Computed values

formula; symmetry; system; theory; remark; result; measured
Co2CuSi2; P4/mbm; -; DFT-PBEsol; -; "lowest optical phonon at the zone centre (negative if imaginary) 42.93 cm⁻¹; resistivity from phonons at 300 K (in the basal plane) 12.99 μΩ cm; resistivity from phonons at 300 K (along c) 14.72 μΩ cm; electron-phonon coupling constant λ 0.140; electrons' mean free path at 300 K 14.81 nm"; -
monoclinic AlZn3Pd3Ba3Si2; #8; -; DFT-HSE06; -; calculated band gap 0.0 eV; -
tetragonal W2Ti; #139; -; RPA@r²SCAN; -; energy relative to the P-3m1 structure 49.46 meV/atom; -
tetragonal La2PSe; #123; using the La2AsSe cell parameters; LDA (VWN); -; "density of states within about 0.2 eV of the Fermi level 0.430 states/eV per atom; mean Fermi velocity 6.057 10⁵ m/s"; -
tetragonal WLiRbO4; #82; under uniaxial strain of -2.4% in the [001] direction; DFT-PBEsol; without LO-TO splitting; highest zone-center phonon 944 cm⁻¹; -
BeCu2GeSe4; I-42m; -; DFT-PBEsol; -; volume 20 Å³ per atom; -
tetragonal Ga2ScYN4; #99; -; AM05; -; lowest optical phonon at the zone centre (negative if imaginary) -223.2 cm⁻¹; -
monoclinic Li3PSSe3; #8; -; DFT-HSE06; -; volume 22 Å³ per atom; -
triclinic lithium magnesium borate; #2; -; DFT-r2SCAN; without LO-TO splitting; highest zone-center phonon 1272 cm⁻¹; -
orthorhombic zinc diphosphide; #33; -; DFT (LDA); doubtful: it includes the strain energy of another functional's geometry; formation energy -0.2 eV per atom; ZnP2 (phase not stated): formation enthalpy -24.3 kcal/mol (298 K)
orthorhombic ordered Sn0.5Ge0.5O2; #65; -; HSEsol; -; lowest optical phonon at the zone centre (negative if imaginary) 137.1 cm⁻¹; -
orthorhombic lithium orthoniobate; #44; -; WC; -; electron effective mass 0.70 electron masses; -
orthorhombic MnCdS2; #25; -; DFT (LDA); not the ground state; magnetic moment 1.2 μB per atom; -
monoclinic GaAl3Ca2Te8; #6; -; DFT-HSE06; -; calculated smallest direct gap 1.956 eV; -
monoclinic zirconium disilicide; #11; -; r²SCAN+SOC; -; volume 17 Å³ per atom; ZrSi2 (Cmcm): volume 16.71 Å³/atom (diffraction)
cubic NbMn; #221; -; MS2; -; volume 14 Å³ per atom; -
trigonal Al5Cu; #164; -; DFT-PBEsol; -; density of states within about 0.2 eV of the Fermi level 0.417 states/eV per atom; -
BePb2Zn2Te5; R3m; -; DFT-r2SCAN; -; "density 5.976 g/cm³; mean distance to the nearest neighbour 2.728 Å; lattice constant a 4.302 Å; lattice constant c 62.00 Å; mean distance from the Pb site to its 4 nearest neighbours 3.134 Å"; -
pyrite-type SnO2; Pa-3; +0.75% shear strain between [110] and [001]; rigid-ion Morse (force field); -; "energy relative to the unstrained cell 0.238 meV/atom; shear stress 0.914 GPa"; -
trigonal GeSn3S7Se; #156; -; DFT-HSE06; -; calculated band gap 0.8 eV; -
monoclinic ScYNaKSe4; #10; -; PET-OMAD-S (machine-learned potential); -; "shear modulus (Hill average) 24.35 GPa; Young's modulus (Hill average) 60.86 GPa; Poisson's ratio (Hill average) 0.250; longitudinal speed of sound in a polycrystal 4.195 km/s; transverse speed of sound in a polycrystal 2.423 km/s; elastic Debye temperature 271.7 K"; -
cubic inverse perovskite Ca3GeO; -; +1.5% [001] uniaxial strain, lateral dimensions fixed; DFT-HSE06; without LO-TO splitting; highest zone-center phonon 334 cm⁻¹; -
Mn2Hg2SeTe3; P3m1; -; PBEsol+SOC; not the ground state; magnetic moment 1.2 μB per atom; -
monoclinic AlBN2; #8; +1% biaxial strain parallel to (100), zero out-of-plane strain; rev-vdW-DF2; -; "energy relative to the unstrained cell 3.865 meV/atom; mean in-plane stress, positive in tension 6.838 GPa"; -
triclinic AlAg2AsS4; #1; +1.6% (001) biaxial strain; DFT-PBEsol; -; "energy relative to the unstrained cell 1.593 meV/atom; mean in-plane stress, positive in tension 0.744 GPa"; -
monoclinic YLaRbKTe4; #10; -; TASK; doubtful; electron effective mass 0.63 electron masses; -
SrLa; P4/nmm; on the lattice of CaLa; DFT-HSE06; doubtful; mean Fermi velocity 2.294 10⁵ m/s; -
YSc5AlN7; R3m; -; DFT-r2SCAN; -; volume 11 Å³ per atom; -
orthorhombic AlRu4Ta3; #65; -; HSE12; doubtful: the k-mesh, or the interpolation on it, may be too coarse; density of states within about 0.2 eV of the Fermi level 0.462 states/eV per atom; -
cubic Cd3Nb; #221; -; DFT-r2SCAN; -; "density 9.163 g/cm³; mean distance to the nearest neighbour 3.021 Å; lattice constant a 4.272 Å; mean distance from the Cd site to its 12 nearest neighbours 3.021 Å"; a = 4.215 Å (ordered Cu3Au type)
rhombohedral AuCs2I; #160; -; PET-MAD-S 1.6 (machine-learned potential); -; bulk modulus 9 GPa; -
LiRuF6; P312; -; DFT-r2SCAN; doubtful; hole mass (harmonic mean over directions) 4.710 m_e; -